Calculated properties

crystal & symmetry & case & method & remark & result & experiment \\
\hline
Mg2HgZnO4 & P4mm & - & PBE+D3 & doubtful: it includes the strain energy of another functional's geometry & heat of formation -1.7 eV per atom & - \\
monoclinic NaFe11O17 & Cm & - & PBE+U & - & net spin moment 0.2 μ_B/atom & - \\
orthorhombic ordered AgCl0.5I0.5 & Amm2 & - & LDA & without LO-TO splitting & highest Γ-point phonon frequency 158 cm⁻¹ & - \\
rhombohedral ScSbSeTe2 & R3m & -3% biaxial strain in the (0001) plane & r²SCAN+rVV10 & doubtful & average DOS within approximately ±0.2 eV of the Fermi level 0.020 states/eV per atom & - \\
Ge2BiGaTe5 & P3m1 & - & r2SCAN & - & calculated electronic band gap 0.0 eV & - \\
Hf2ZrTiSe8 & I-4 & - & PBE & - & calculated electronic band gap 0.2 eV & - \\
cubic WSiO4 & F-43m & - & PBEsol & - & heat of formation -1.8 eV per atom & - \\
ferroelectric LiNbO3 & R3c & -1% uniaxial strain along [1-100] & PBEsol & doubtful & me* 1.42 m₀ & - \\
monoclinic PtPd5Ge2Si & Pm & - & MACE-MPA-0 (machine-learned potential) & - & average volume per atom 15 Å3/atom & - \\
Li2InSb & P4/mmm & - & PET-OMat-S (machine-learned potential) & - & frequency of the lowest Γ-point optical mode (negative values denote imaginary frequencies) 62.55 cm⁻¹ & - \\
orthorhombic Ti2WNbRu4 & Pmmm & - & AM05 & - & average DOS within approximately ±0.2 eV of the Fermi level 0.834 states/eV per atom & - \\
GeSnO4 & Cmmm & - & GW (G0W0 from PBEsol) & - & calculated minimum direct band gap 2.125 eV & - \\
monoclinic Mn3SSe2 & C2/m & +3% biaxial strain in the (010) plane & MACE-MPA-0 (machine-learned potential) & - & elastic strain energy 10.70 meV atom⁻¹; average in-plane stress (tensile positive) 2.962 GPa & - \\
high cristobalite (SiO2) & - & - & PET-OMat-S (machine-learned potential) & - & average volume per atom 17 Å3/atom & volume = 15.04 Å³/atom (diffraction) \\
orthorhombic ordered Zr0.5Ti0.5O2 & Cmmm & +1.5% uniaxial strain along [001] & PBE & - & maximum first-shell Ti–neighbour separation r_max 2.025 Å; avg. transverse strain εT -0.505 % & - \\
orthorhombic ordered Sn0.125Si0.875 & Amm2 & - & PET-OMat-S (machine-learned potential) & - & heat of formation 0.1 eV per atom & - \\
Fe2CoNi & P4/mmm & - & MEAM (force field) & - & single-crystal elastic constant C44 127.7 GPa; Hill-averaged Poisson ratio 0.367 & - \\
hexagonal ordered Ta0.5Nb0.5C & P-6m2 & on the lattice of TaNbN2 & r2SCAN & - & average DOS within approximately ±0.2 eV of the Fermi level 0.486 states/eV per atom; mean magnitude of the group velocity on the Fermi surface 4.636 10⁵ m/s & - \\
Ti3WSi8 & Cm & - & PBE & - & average volume per atom 14 Å3/atom & - \\
rhombohedral SbCoO3 & R3 & - & PBE & - & average volume per atom 12 Å3/atom & - \\
2H-SiC & P63mc & +1.5% biaxial strain in the (0001) plane & GFN1-xTB (tight binding) & - & elastic strain energy 7.574 meV atom⁻¹; average in-plane stress (tensile positive) 6.971 GPa & - \\
Sb2Te3 & - & two-dimensional (2D) nanosheet, +0.8% uniaxial strain along a shortest lattice vector & LDA & - & calculated electronic band gap 0.7 eV & - \\
LiNbO3-type MgTiO3 & R3c & - & rigid-ion Morse (force field) & - & single-crystal elastic constant C44 97.93 GPa; Hill-averaged Poisson ratio 0.274; longitudinal wave velocity of the polycrystalline aggregate 9.265 km/s; polycrystalline shear wave velocity 5.170 km/s; elastic-constant Debye temperature TD 788.0 K & MgTiO3 (R-3): Debye temperature = 687 K (from elastic constants, from the density and sound velocities measured by Liebermann); MgTiO3 (ilmenite structure, R-3): longitudinal speed of sound = 8.38 km/s (polycrystal), transverse speed of sound = 4.49 km/s (polycrystal) \\
HfZrS4 & P21/m & - & r2SCAN & - & calculated electronic band gap 1.2 eV & - \\